Simulation summary

ordered Hf0.5Ti0.5Se2 (P2/m, No. 10) ((100)-plane biaxial strain: +1%) was studied in r²SCAN+D3(BJ) (remark: without LO-TO splitting), where its highest optical phonon frequency at Γ equals 269 1/cm.
InNb5 (P4/mmm, No. 123) was studied in PET-MAD-S 1.6 (machine-learned potential), where its elastic modulus C44 equals 21.46 GPa, its Poisson's ratio (Voigt–Reuss–Hill average) equals 0.392, its polycrystalline longitudinal sound velocity equals 4.429 km s⁻¹, its isotropic aggregate VS equals 1.867 km s⁻¹ and its Debye characteristic temperature from elastic data equals 236.5 K.
Sr2TeBr2 (R-3m, No. 166) (uniaxially strained by +0.75% along [0001]) was studied in DFT-LDA (remark: without LO-TO splitting), where its highest optical phonon frequency at Γ equals 163 1/cm.
Within HSE06 hybrid DFT, Ag2Na3F4Br (Cm, No. 8) (remark: doubtful: the cell and its end members may not have kept one structure) is found to have a ΔE_mix vs. I4/m Ag5F4Br and I4/m Na5F4Br of 4.092 meV per atom.
In the lab, TiO2 (P42/mnm) shows a band gap of 3.03 eV (rutile). rutile TiO2 (P42/mnm) was studied in r²SCAN+rVV10, where its calculated band gap equals 2.21 eV.
Within DFT (PBEsol), AlZn3 (Imm2, No. 44) is found to have a cell volume per atom of 14.9 A^3/atom.
OsAgO4 (I-4) was studied in optB86b-vdW, where its DOS near EF (about ±0.2 eV) equals 0.804 states/eV per atom, its spin polarization near the Fermi level equals 39.50 % and its largest local spin magnetic moment μ_spin equals 0.347 μB.
ordered CoGa0.5Al0.5 (P4/mmm, No. 123) was studied in PET-OMAD-S (machine-learned potential) (remark: without LO-TO splitting), where its highest optical phonon frequency at Γ equals 359 1/cm.
Al3Ir2Ca (P4/mmm, No. 123) was studied in HISS, where its cell volume per atom equals 16.2 A^3/atom.
Within HSE06+BSE, CsBrF2 (Pnnm) is found to have a lowest direct exciton binding energy of 3.834 eV and a lowest optically allowed excitonic transition energy of 3.323 eV.
Within PET-OMAD-S (machine-learned potential), PtCaBN (P4/nmm, No. 129) (remark: without LO-TO splitting) is found to have a highest optical phonon frequency at Γ of 1302 1/cm.
Within optB88-vdW, TaAs (tantalum arsenide) (I41md, No. 109) (pressurized to 12 GPa) is found to have a cell volume per atom of 16.7 A^3/atom.
Within HSE03, ordered Ta0.75Nb1.25Mo (I4/mmm, No. 139) is found to have a calculated band gap of 0.00 eV.
Within DFT (PBEsol), Al3In2P4As (R3m, No. 160) is found to have a calculated band gap of 0.60 eV.
Within DFT (PBEsol), Nb2Ta2AsN3 (Pmm2, No. 25) is found to have a DOS near EF (about ±0.2 eV) of 0.117 states/eV per atom.
Within vdW-DF2, ZnCd3SeTe3 (R3m, No. 160) is found to have a cell volume per atom of 35.8 A^3/atom.
CdCaK2Sb2 (P-4m2, No. 115) (+2.4% axial strain along [100] at fixed cross-section) was studied in DFT (PBEsol), where its frequency of the lowest Γ-point optical mode (negative values denote imaginary frequencies) equals 69.31 1/cm.
CuRuZr4 (P4/mmm, No. 123) was studied in r2SCAN meta-GGA, where its ρλ along the c-axis equals 32.74 10⁻¹⁶ Ω m².
Within RPA@r²SCAN, KPN2 (Fd-3m, No. 227) is found to have an enthalpy of formation of -0.52 eV atom⁻¹.
Within DFT (PBEsol), ordered GaP0.8As0.2 (I-4m2, No. 119) is found to have a frequency of the lowest Γ-point optical mode (negative values denote imaginary frequencies) of 68.22 1/cm, an orientationally averaged electronic relative permittivity εr,∞ of 11.15, a directionally averaged lattice thermal conductivity κL at room temperature of 41.09 W m-1 K-1, a κL (⊥ c, 300 K) of 46.74 W m-1 K-1, a direction-averaged lattice contribution to the thermal conductivity at room temperature with every element isotopically pure of 42.75 W m-1 K-1 and a zero-frequency electronic refractive index (directional average) of 3.340.
Sr4Te3 (R-3m, No. 166) (pressurized to 0.5 GPa) was studied in r2SCAN meta-GGA, where its lattice constant a equals 4.645 Å, its unit-cell parameter c equals 45.79 Å, its crystal density equals 4.270 g/cm3, its average nearest-neighbour interatomic distance equals 3.316 Å, its shortest center-to-vertex distance in the Te coordination polyhedron equals 3.311 Å and its first-shell Te bond distance (max.) equals 3.328 Å.
Al3Rh2 (P-3m1) was studied in HSE06 hybrid DFT, where its frequency of the lowest Γ-point optical mode (negative values denote imaginary frequencies) equals 171.6 1/cm.
Within SG4, InAg3La2 (Cm, No. 8) is found to have a cell volume per atom of 24.1 A^3/atom.
AlGaInN3 (P3m1, No. 156) (uniaxially strained by +2% along [0001]) was studied in PBEsol on HSE06 bands + spin-orbit coupling, where its 300 K electron mobility averaged over x, y and z equals 1379 cm²/Vs, its electron mobility parallel to the applied stress at room temperature equals 1593 cm²/Vs, its μn (⊥ stress, avg., 300 K) equals 1273 cm²/Vs, its p-type carrier mobility at room temperature (orientational average) equals 27.53 cm²/Vs, its hole mobility along the stress direction at room temperature equals 2.088 cm²/Vs and its mean hole mobility transverse to the applied stress at room temperature equals 40.25 cm²/Vs.
Within r2SCAN meta-GGA, AlNiCoNb (F-43m, No. 216) (uniaxially strained by +1% along [111]) is found to have a cell volume per atom of 13.3 A^3/atom.
Cu3Si (tricopper silicide) (Pm-3m, No. 221) was studied in PET-MAD-S 1.6 (machine-learned potential), where its energy difference ΔE with respect to the I4/mmm phase equals 10.45 meV per atom.
As measured, unstrained SrTiO3 (cubic perovskite, Pm-3m) has a highest zone-centre phonon of 546 cm⁻¹ (earlier experimental reports). Within r2SCAN meta-GGA, tetragonal strontium titanate (strained +2.4% in shear between [110] and [001]) (remark: without LO-TO splitting) is found to have a highest optical phonon frequency at Γ of 833 1/cm.
Within r2SCAN meta-GGA, CaScZn4 (F-43m) is found to have a crystal density of 5.367 g/cm3, an average nearest-neighbour interatomic distance of 2.806 Å, a lattice constant a of 7.541 Å and an average distance from the Sc site to its 16 nearest neighbors of 3.160 Å.
When unstrained AgGaSe2 (I-42d) is measured, the band gap is 1.8 eV (powder, optical band gap). AgGaSe2 (silver gallium selenide) (R-3m, No. 166) (constrained to the AgAlSe2 lattice) was studied in HSE03, where its calculated smallest valence-to-conduction band gap at the same k-point equals 1.055 eV.
Within r2SCAN meta-GGA, Zr2SiGeO8 (I-4m2) (+2% biaxial strain in the (110) plane) is found to have a relative change in the (110) interplanar spacing of -2.399 %.
ordered Sn0.5Si0.5O2 (Cmmm, No. 65) (strained +4.5% in shear between [001] and [010]) was studied in r2SCAN meta-GGA, where its average nearest-neighbour interatomic distance equals 1.821 Å, its shortest center-to-vertex distance in the Si coordination polyhedron equals 1.753 Å and its first-shell Si bond distance (max.) equals 1.904 Å.
trirutile Bi2MgO6 ((001)-plane biaxial strain: -0.5%) was studied in DFT-LDA, where its cell volume per atom equals 12.6 A^3/atom.